DFT results

compound	space group	system	theory	volume [Å³/atom]	experiment
CaF2	Fm-3m	-1.5% uniaxial strain along [111]	r2SCAN meta-GGA	13.4	unstrained CaF2 (Fm-3m): volume = 13.50 Å³/atom (100 K, diffraction)
rocksalt magnesium selenide	Fm-3m	-	HSE06 hybrid DFT	20.3	-